Calculations on K2As in R-3m with DD-RSH-CAM with spin-orbit coupling yield a calculated difference between the lowest direct and fundamental band gaps (E_dir − Eg) in DD-RSH-CAM of 0.15 eV.
With r²SCAN+rVV10, we obtain for La2K3Sb3 in #63 an E_f of -0.81 eV atom⁻¹.
With r²SCAN, we obtain for ReNaN2 in #187 an incompressibility of 197 GPa.
With r²SCAN+rVV10, we obtain for BeRbP in #31 a magnetic moment per atom of 0.00 μB per atom.
With HSE, we obtain for Na6O9S2 in #225 a calculated minimum vertical gap between the valence and conduction bands of 4.72 eV.
With r²SCAN+U+rVV10, we obtain for CrCdCs2Cl6 in #139 a magnetic moment per atom of 0.40 μB per atom.
Calculations on SnMnF4 in #109 with r²SCAN yield a magnetic moment per atom of 0.00 μB per atom.
Calculations on TlCsO2 in #166 (start: r²SCAN) with G₀W₀@r²SCAN yield a lowest direct QP gap from one-shot GW starting from r2SCAN of 2.44 eV and a difference between the direct and fundamental band gaps (G0W0 from r2SCAN) of 0.19 eV.
With r²SCAN+rVV10, we obtain for BiKAs in #12 an average volume per atom of 34.5 Å³ per atom.
With r²SCAN, we obtain for ThS2O8 in #119 a magnetic moment per atom of 0.00 μB per atom.
Calculations on HfMnAg2Se4 in #121 with GGA-PBE yield a magnetic moment per atom of 0.00 μB per atom.
With r²SCAN, we obtain for ZnPt2Ni in #123 a density of 15.67 g/cm³, a ΔE vs. competing phases of 18 meV per atom, a cohesive energy of the solid of 4.74 eV atom⁻¹ and a density of states at the Fermi level of 0.54 per eV per atom.
Calculations on AuLuGe in #186 with r²SCAN yield an average volume per atom of 19.9 Å³ per atom. When AuLuGe (P63mc) is measured, the volume is 19.68 Å³/atom (diffraction).
With r²SCAN, we obtain for PdRb2I5 in #12 an average volume per atom of 43.7 Å³ per atom.
With r²SCAN+U+rVV10, we obtain for WF5 in #15 an E_f of -2.68 eV atom⁻¹. In the lab, WF5 (C2/m) shows a formation enthalpy of -1457 kJ/mol (alkaline hydrolysis calorimetry).
Calculations on Mn2YKO6 in #65 with r²SCAN yield an average volume per atom of 10.5 Å³ per atom.
With r²SCAN, we obtain for Al2MgGeO6 in #146 an average volume per atom of 9.0 Å³ per atom.
Calculations on Pd5Ag2ZnSn2 in C2/m with r²SCAN yield a calculated electronic band gap of 0.00 eV.
Calculations on CdCsAs in #187 with HSEsol yield a magnetic moment per atom of 0.00 μB per atom.
Calculations on RuCoCa2O6 in #148 with r²SCAN+rVV10 yield a largest local moment of 1.49 μ_B, a saturation magnetization of 0.33 T and a min(E_non-FM) − EFM of 12 meV per magnetic atom.
With r²SCAN, we obtain for GaRhMnV in #119 an incompressibility of 150 GPa.
With r²SCAN, we obtain for AlAuHf in #91 a magnetic moment per atom of 0.26 μB per atom.
Calculations on UCuNS in #129 with r²SCAN (remark: the magnetic order is undecided) yield a largest local moment of 1.57 μ_B, a saturation magnetization of 0.00 T, an abs(P(EF)) of 0.0 % and a min(E_non-FM) − EFM of -1 meV per magnetic atom.
With r²SCAN, we obtain for Bi2LaO4Cl in #123 a magnetic moment per atom of 0.00 μB per atom.